Benchmark for Bi8Te9 (R-3m)

Lattice constant a: expt.: 4.41 Å (diffraction) | calculated: PBE+D3(BJ) 4.411 Å; r2SCAN+D3(BJ) 4.414 Å
Lattice constant c: expt.: 103 Å | calculated: r2SCAN+D3(BJ) 105.6 Å; PBE+D3(BJ) 102 Å
Formation energy: expt.: -286.9 kJ/mol, or -0.1749 eV/atom (formation enthalpy, powder, 298 K, EMF of concentration cells) | calculated: SevenNet-l3i5+D3(BJ) (machine-learned potential) -0.223 eV/atom; rVV10 -0.202 eV/atom; PBE -0.212 eV/atom; rev-vdW-DF2 -0.203 eV/atom; r2SCAN+rVV10 -0.239 eV/atom; PBE+D3(BJ) -0.206 eV/atom; LDA -0.183 eV/atom; r2SCAN+D3(BJ) -0.238 eV/atom
Volume: expt.: 34.02 Å³/atom (diffraction) | calculated: r2SCAN+rVV10 34.96 Å³/atom; r2SCAN+D3(BJ) 34.95 Å³/atom; rev-vdW-DF2 36.19 Å³/atom; PBE+D4 34.15 Å³/atom; SevenNet-l3i5+D3(BJ) (machine-learned potential) 33.68 Å³/atom; rVV10 36.23 Å³/atom; PET-OMAD-S+D3(BJ) (machine-learned potential) 31.62 Å³/atom; GFN1-xTB (tight binding) 30.77 Å³/atom; PBE+D3(BJ) 33.72 Å³/atom; LDA 33.22 Å³/atom; PET-MAD-S 1.6+D3(BJ) (machine-learned potential) 34.87 Å³/atom; PBE 36.42 Å³/atom